Calculated properties

1. CaTi2O4-type magnesium chromite: r2SCANh volume 9.3 Å³/atom; vs observed: MgCr2O4 (Fd-3m): volume = 10.32 Å³/atom (293 K, diffraction)
2. orthorhombic lithium metagermanate (Cmc2<sub>1</sub>): optB88-vdW isotropic shear modulus 42.6 GPa, isotropic Young's modulus 107 GPa, isotropic Poisson's ratio 0.258, elastic constant C11 131 GPa, elastic constant C12 46.9 GPa, elastic constant C13 47.2 GPa